Simulation summary

We ran PET-OMAD-S (machine-learned potential) on GeSn5N8 [F-43m] and found that its enthalpy of formation is 0.06 eV atom⁻¹.
We ran r2SCAN+SOC on Hf3MoC4 [I4/mmm] and found that its enthalpy of formation is -0.83 eV atom⁻¹.
When NaRbSe2Zn [C2/c] is calculated with mBEEF (remark: doubtful: it includes the strain energy of another functional's geometry), the enthalpy of formation is -1.10 eV atom⁻¹.
We ran r2SCAN meta-GGA on AgAu3Cr2Pt2 [Fmmm] and found that its enthalpy of formation is -0.11 eV atom⁻¹.
We ran PET-MAD-S 1.6 (machine-learned potential) on K8NaLi3P4 [Imm2] and found that its enthalpy of formation is -0.45 eV atom⁻¹.
When Zr2WTi2C5 [R-3m] (R-3m order with 25% unlike pairs) is calculated with PET-MAD-S 1.6 (machine-learned potential), the enthalpy of formation is -0.81 eV atom⁻¹.
We ran HSE06 hybrid DFT on NbPt4S6Se4 [P3m1] (remark: doubtful: it includes the strain energy of another functional's geometry) and found that its enthalpy of formation is -0.54 eV atom⁻¹.
We ran GGA-PBEsol on Ge5V2Zr4 [Ibam] and found that its enthalpy of formation is -0.77 eV atom⁻¹.
We ran r2SCAN+D3(BJ) on ordered CuSn0.5Ge0.5S3 [R3] and found that its enthalpy of formation is -0.27 eV atom⁻¹.
We ran DFT-LDA on MgVF5 [C2/c] (remark: doubtful: it includes the strain energy of another functional's geometry) and found that its enthalpy of formation is -3.33 eV atom⁻¹.
As measured, LiNbO3 (rhombohedral, R3c) has a formation enthalpy of -1342 kJ/mol (powder, 298 K, oxide melt solution calorimetry with thermochemical cycle). We ran GGA-PBEsol on ilmenite-type LiNbO3 [R-3] and found that its enthalpy of formation is -2.65 eV atom⁻¹.
When GaIr (Pm-3m) is measured, the formation enthalpy is -86.6 kJ/mol (give or take 0.019, by direct synthesis calorimetry). We ran GGA-PBEsol on GaIr [Pnma] and found that its enthalpy of formation is -0.29 eV atom⁻¹.
When Bi2Cs2SSc2 [I4/mmm] is calculated with GGA-PBEsol, the enthalpy of formation is -1.01 eV atom⁻¹.
When TiRh5 [Cmmm] is calculated with RPA@r2SCAN, the enthalpy of formation is -0.39 eV atom⁻¹.
We ran GGA-PBEsol on Zr2IrCo [R-3m] and found that its enthalpy of formation is -0.57 eV atom⁻¹.
When Ga5InP4Sb2 [P3m1] is calculated with optB88-vdW, the enthalpy of formation is -0.23 eV atom⁻¹.
We ran r2SCAN meta-GGA on TiSnS2Se2 [Cm] (remark: doubtful: it includes the strain energy of another functional's geometry) and found that its enthalpy of formation is -0.87 eV atom⁻¹.
We ran SevenNet-0 (machine-learned potential) on AlBa2BiO6 [Fm-3m] and found that its enthalpy of formation is -2.24 eV atom⁻¹.
We ran MACE-MPA-0+D3(BJ) (machine-learned potential) on Li3NbS2Se2 [Cc] (Cc order with 53% unlike pairs) and found that its enthalpy of formation is -1.05 eV atom⁻¹.
When FeO9Ru2Sr3 [Cmcm] is calculated with PBE+U, the enthalpy of formation is -2.29 eV atom⁻¹.
We ran HSE06 hybrid DFT on F2NbO8Ti2V [Cm] and found that its enthalpy of formation is -2.97 eV atom⁻¹.
When AuAlTi2O6 [P4/mmm] is calculated with MACE-MPA-0 (machine-learned potential), the enthalpy of formation is -1.95 eV atom⁻¹.
Experimentally, NaHSe (II, R-3m) has a formation enthalpy of -27.8 kcal/mol. We ran N12 on sodium hydrogen selenide [C2/m] (remark: doubtful: it includes the strain energy of another functional's geometry) and found that its enthalpy of formation is -0.44 eV atom⁻¹.
When AgInSe2 (I-42d) is measured, the formation enthalpy is -0.6265 eV/atom. We ran GGA-PBEsol on silver indium diselenide [Amm2] and found that its enthalpy of formation is -0.30 eV atom⁻¹.